First-principles data

formula & symmetry & functional & V/N [Å^3/atom] & expt. \\
\hline
triclinic W$_2$Ru$_3$Ni & P1 & MACE-MPA-0 (machine-learned potential) & 14.3 & - \\
rhombohedral PtS$_2$ & R$\bar{3}$m & r²SCAN+D3(BJ) & 19.1 & PtS2 (P-3m1): volume 18.26 Å³/atom (diffraction) \\
monoclinic GaSiSn$_2$Bi$_2$ & Pm & PBEsol & 24.5 & - \\
CsFeI3 & C2/m & SevenNet-l3i5 (machine-learned potential) & 49.3 & - \\
trigonal Zr$_2$TiSe$_6$ & P$\bar{3}$1m & rev-vdW-DF2 & 23.9 & - \\
rhombohedral MgBiO$_3$ & R$\bar{3}$ & PBEsol & 13.5 & - \\
orthorhombic LaYSc$_2$O$_6$ & Pmn2$_1$ & r²SCAN+D3(BJ)-ATM & 12.7 & - \\
rhombohedral Y$_2$C$_3$N$_6$ & R$\bar{3}$c & PBEsol & 16.0 & - \\
Zr2CoS4 & Cm & PBEsol & 18.3 & - \\
monoclinic NaAuSe$_2$ & P2$_1$/c & r2SCAN & 24.3 & volume 23.74 Å³/atom (diffraction) \\
Pd2Au5Ag2 & C2/m & r2SCAN & 16.8 & - \\
trigonal Ag$_4$Zn$_4$In$_3$Ga & P3m1 & PET-MAD-S 1.6 (machine-learned potential) & 18.2 & - \\
orthorhombic Co$_2$C & Pnnm & HISS & 8.5 & volume 9.38 Å³/atom (diffraction) \\
orthorhombic V$_6$CrRu$_5$ & Immm & PET-OMat-S (machine-learned potential) & 13.3 & - \\
cubic V$_4$N & Pm$\bar{3}$m & PBEsol & 11.7 & - \\
AlSb & Cmcm & PBEsol & 22.5 & AlSb (F-43m): volume 28.86 Å³/atom (diffraction) \\
ZrTiCu & Cm & r2SCAN & 17.2 & - \\
monoclinic RbSc$_5$Te$_8$ & C2/m & PBEsol & 30.4 & - \\
orthorhombic Mg$_2$Hg$_3$Te$_3$SSe & C222$_1$ & PBEsol & 30.6 & - \\
La2YLuO6 & R3 & PBEsol & 15.4 & - \\
monoclinic AgAuB₂O₄ & No. 5 & HSE06+D3 & 12.9 & - \\
tetragonal Ti$_2$Fe & I4/mmm & CHGNet 0.3.0 (machine-learned potential) & 14.5 & - \\
orthorhombic Nb$_2$Co$_3$Ir$_3$ & Fmmm & PET-OMat-S (machine-learned potential) & 13.8 & - \\
orthorhombic Ba$_3$Pb$_5$ & Cmcm & r2SCAN & 37.4 & volume 35.91 Å³/atom (diffraction) \\